Calculated properties

We ran r2SCAN on rhombohedral LaAl3C3 (#160) and found that its volume per atom is 13.6 Å³/atom.

When AgReO4 (I41/a) is calculated with r²SCAN+rVV10, the volume per atom is 13.5 Å³/atom. In experiments on it, the volume is 14.18 Å³/atom (297 K, diffraction).